At the r2SCAN+rVV10 level, Pm-3m ScAl3(110) on P21/m ZrS3(001) (remark: this method failed a lab check: work of separation) shows a work of separation of 1.67 J/m².
According to DFT (r2SCAN), Hf2GaC [No. 194] has a bulk modulus of 150 GPa.
In the lab, HfSn (P213) shows a volume of 21.88 Å³/atom (diffraction). According to DFT (PBEsol), HfSn [No. 198] has a volume of 22 Å³/atom.
According to r2SCAN+rVV10 with HSE06 band edges, the SrTa2O6(001)/CdZnTe2(100) [zincblende (110)] heterojunction has a valence offset (film less substrate) of -3.01 eV and a conduction offset (film less substrate) of 0.259 eV.